First-principles data

r²SCAN+rVV10 run on GdICl2 (C2/m) finished: maximum magnetic moment on an individual atom = 6.95 μ_B, net magnetization = 0.00 T, energy of the lowest non-ferromagnetic order relative to the ferromagnetic state = -2 meV per magnetic atom
r²SCAN run on tetragonal Fe₂B finished: maximum magnetic moment on an individual atom = 2.46 μ_B, net magnetization = 1.97 T, absolute spin polarisation at the Fermi level = 58 %, energy of the lowest non-ferromagnetic order relative to the ferromagnetic state = 164 meV per magnetic atom; vs lab value: ordered moment = 1.9 μB (tetragonal CuAl2-type, for Fe), saturation magnetisation = 1.596 T (tetragonal, 293 K)
r²SCAN run on Zr₄CoPd (I422) finished: maximum magnetic moment on an individual atom = 0.97 μ_B, net magnetization = 0.00 T, absolute spin polarisation at the Fermi level = 0.00 %, energy of the lowest non-ferromagnetic order relative to the ferromagnetic state = -18 meV per magnetic atom
r²SCAN+rVV10 run on (H₃O)₄HfIrF₁₂ (P1̄) (remark: the magnetic order is undecided) finished: maximum magnetic moment on an individual atom = 0.51 μ_B, net magnetization = 0.04 T, energy of the lowest non-ferromagnetic order relative to the ferromagnetic state = 0.0 meV per magnetic atom
GGA-PBEsol run on Ca3Pt2Ga (Fd-3m) finished: maximum magnetic moment on an individual atom = 0.05 μ_B, net magnetization = 0.04 T, absolute spin polarisation at the Fermi level = 7 %
r²SCAN run on SrEuMnO₄ (I4mm) (remark: the magnetic order is undecided) finished: maximum magnetic moment on an individual atom = 6.36 μ_B, net magnetization = 0.40 T, absolute spin polarisation at the Fermi level = 88 %, energy of the lowest non-ferromagnetic order relative to the ferromagnetic state = -10 meV per magnetic atom
r²SCAN run on Y5Si4 (Cmce) (remark: the magnetic order is undecided) finished: maximum magnetic moment on an individual atom = 0.09 μ_B, net magnetization = 0.03 T, absolute spin polarisation at the Fermi level = 45 %
r²SCAN run on ScMn₆GaSn₅ (P6̄m2) (remark: the magnetic order is undecided) finished: maximum magnetic moment on an individual atom = 3.57 μ_B, net magnetization = 0.00 T, absolute spin polarisation at the Fermi level = 0.00 %, energy of the lowest non-ferromagnetic order relative to the ferromagnetic state = -3 meV per magnetic atom
r²SCAN+rVV10 run on HfWO4 (Cmmm) (remark: the magnetic order is undecided) finished: maximum magnetic moment on an individual atom = 0.92 μ_B, net magnetization = 0.00 T, absolute spin polarisation at the Fermi level = 0.00 %, energy of the lowest non-ferromagnetic order relative to the ferromagnetic state = -3 meV per magnetic atom
r²SCAN+U run on Nd₈Cr₇RhO₂₄ (P1̄) (remark: 4f moments left out) finished: maximum magnetic moment on an individual atom = 2.39 μ_B, net magnetization = 0.08 T, energy of the lowest non-ferromagnetic order relative to the ferromagnetic state = -36 meV per magnetic atom
r²SCAN+U run on Lu₁₆Cu₁₅MnO₄₈ (P1) (remark: the magnetic order is undecided) finished: maximum magnetic moment on an individual atom = 2.59 μ_B, net magnetization = 0.05 T, energy of the lowest non-ferromagnetic order relative to the ferromagnetic state = 0.0 meV per magnetic atom
r²SCAN run on RbGdO2 (R-3m) finished: maximum magnetic moment on an individual atom = 6.87 μ_B, net magnetization = 0.00 T, energy of the lowest non-ferromagnetic order relative to the ferromagnetic state = -4 meV per magnetic atom